Computed values

With PET-MAD-S 1.6 (machine-learned potential), we obtain for ordered InP0.8Sb0.2 (space group Imm2, orthorhombic) a lowest q = 0 optical phonon frequency ν_opt (minus sign if imaginary) of 44.52 cm⁻¹, a κl,avg (300 K) of 15.89 W m⁻¹ K⁻¹ and an average lattice thermal conductivity of the isotopically pure crystal at room temperature of 15.97 W m⁻¹ K⁻¹. With HSE06+D3(BJ), we obtain for LiSe3S5 (space group P1, triclinic) an enthalpy of formation of -0.1 eV per atom. With MACE-MPA-0 (machine-learned potential), we obtain for LaAg5 intermetallic (space group F-43m, cubic) a speed of sound (longitudinal, polycrystalline) of 3.406 km/s, an isotropic aggregate VS of 1.670 km/s and a θD^el of 202.0 K. Calculations on Sn2PbGeSe8 (space group P2/m, monoclinic) (+4.5% shear deformation between [100] and [010]) with r²SCAN+rVV10 yield an electronic DOS in a window of about ±0.4 eV centered on the Fermi energy of 0.485 states/eV per atom. Calculations on NiV intermetallic (space group Pm-3m, cubic) with PBEsol (remark: doubtful: the cell is unstable against strain in DFT) yield a c11 of 152.9 GPa, a c12 of 228.9 GPa and a c44 of 79.57 GPa. With r2SCAN, we obtain for Ti2Cr intermetallic (space group Cmcm, orthorhombic) (uniaxially strained by +1.2% along [010]) an atomic volume of 15 Å³/atom. Calculations on zinc-blende BeS (space group F-43m) (+2% uniaxial strain along [110], other dimensions held) with LDA yield a strain energy of 3.165 meV per atom and an applied uniaxial stress (σ > 0 for tension) of 3.881 GPa. With HSE03, we obtain for LaAgOSe (space group P4/nmm, tetragonal) a calculated electronic band gap of 2.0 eV. With SCAN, we obtain for Li2AuCu3 intermetallic (space group P4/mmm, tetragonal) (remark: doubtful: it includes the strain energy of another functional's geometry) an enthalpy of formation of 0.0 eV per atom. Calculations on Au3Cu intermetallic (space group Pmm2, orthorhombic) with PBEsol yield an electronic DOS in a window of about ±0.2 eV centered on the Fermi energy of 0.320 states/eV per atom, an average Fermi velocity of 10.58 10⁵ m/s, an intraband plasma frequency ωp (isotropic average) of 8.171 eV and a ρ × λ (directional average) of 8.582 10⁻¹⁶ Ω m². With rVV10, we obtain for sulfur(IV) oxide (space group Aea2, orthorhombic) (remark: doubtful: two programs disagree under rVV10) an atomic volume of 17 Å³/atom. When it is measured, the volume is 18.45 Å³/atom (143 K, diffraction). With r²SCAN+D3(BJ), we obtain for VPtSSe3 (space group Pm, monoclinic) an enthalpy of formation of -0.6 eV per atom. With r²SCAN+SOC, we obtain for Hf2CuAl intermetallic (space group Pmmm, orthorhombic) an electronic DOS in a window of about ±0.2 eV centered on the Fermi energy of 0.686 states/eV per atom and an average Fermi velocity of 4.052 10⁵ m/s. With PBEsol, we obtain for PdNi5 intermetallic (space group Cmmm, orthorhombic) a lowest q = 0 optical phonon frequency ν_opt (minus sign if imaginary) of 158.7 cm⁻¹. With HSE06, we obtain for Li3Ag2HgAt6 (space group P31m, trigonal) a calculated electronic band gap of 0.0 eV. With PBEsol, we obtain for the barium magnesium arsenide Ba3Mg2As4 (space group C2/m, monoclinic) (remark: without LO-TO splitting) a highest Γ-point phonon frequency of 267 cm⁻¹. With r2SCAN, we obtain for Zr2PdCu intermetallic (space group P4/mmm, tetragonal) (remark: without LO-TO splitting) a highest Γ-point phonon frequency of 215 cm⁻¹. Calculations on K3F2Br (space group Immm, orthorhombic) (uniaxially strained by +1.5% along [100]) with DD-r²SCANH yield a calculated Eg^dir of 8.441 eV. Calculations on the titanium tungsten vanadium germanide TiWV2Ge2 (space group P4mm, tetragonal) with OFR2 yield an enthalpy of formation of -0.3 eV per atom. With r²SCAN+rVV10, we obtain for Heusler TiNi2Ga an atomic volume of 12 Å³/atom. As measured, it has a volume of 12.71 Å³/atom (diffraction). With PBEsol, we obtain for VNb3CN3 (space group P3m1) a c33 of 809.2 GPa, a c44 of 183.4 GPa, a ν_VRH of 0.246, a speed of sound (longitudinal, polycrystalline) of 8.700 km/s, an isotropic aggregate VS of 5.050 km/s and a θD^el of 767.7 K. Calculations on Cu3Al3SeS5 (space group P31m, trigonal) with PBEsol yield a length of lattice vector a of 6.492 Å, a lattice parameter c of 6.159 Å, a D_calc of 3.773 g cm⁻³ and an average distance from each atom to its closest neighbor of 2.231 Å. With r2SCAN, we obtain for zinc-blende AlAs (space group F-43m) an atomic volume of 23 Å³/atom. As measured, it has a volume of 22.67 Å³/atom (diffraction). With r²SCAN+SOC, we obtain for CaLa2SbN (space group P4/mmm, tetragonal) an electronic DOS in a window of about ±0.2 eV centered on the Fermi energy of 0.619 states/eV per atom. Calculations on In2S2Te (space group I41md, tetragonal) with PBEsol yield a c44 of 11.64 GPa, a highest Γ-point phonon frequency of the simulation cell of 335.3 cm⁻¹, a ν_VRH of 0.235, a speed of sound (longitudinal, polycrystalline) of 2.605 km/s, an isotropic aggregate VS of 1.534 km/s and a θD^el of 160.9 K. Calculations on Hg3Te2Cl2 (space group I213, cubic) with MACE-MPA-0 (machine-learned potential) yield an atomic volume of 32 Å³/atom. Measurements on Hg3Te2Cl2 (I213) find a volume of 29.01 Å³/atom (diffraction). With AM05, we obtain for the zirconium cobalt selenide Zr6CoSe2 (space group P-62m, hexagonal) an electronic DOS in a window of about ±0.2 eV centered on the Fermi energy of 0.635 states/eV per atom. Calculations on Ti2WRh3 intermetallic (space group P4/mmm, tetragonal) with PBEsol yield a c33 of 352.4 GPa, a c44 of 86.61 GPa, an intraband plasma frequency ωp (isotropic average) of 6.093 eV, a bare in-plane plasma frequency ωp,ab of 6.060 eV, a Drude plasma frequency for light polarized along c of 6.159 eV and a ρ × λ (directional average) of 6.800 10⁻¹⁶ Ω m². Calculations on lead metatantalate (space group P4/mmm, tetragonal) with LDA yield a c33 of 430.2 GPa, a c44 of 56.27 GPa, a ν_VRH of 0.318, a speed of sound (longitudinal, polycrystalline) of 6.235 km/s, an isotropic aggregate VS of 3.224 km/s and a θD^el of 451.2 K. Calculations on RuNi2Al3 intermetallic (space group P-3m1, trigonal) with PBEsol yield a lowest q = 0 optical phonon frequency ν_opt (minus sign if imaginary) of 156.1 cm⁻¹. Calculations on Pb7Ge9 (space group P3m1) with HISS+SOC yield an atomic volume of 30 Å³/atom. With N12, we obtain for Mg2HfTiN4 (space group P2/m) an atomic volume of 10 Å³/atom.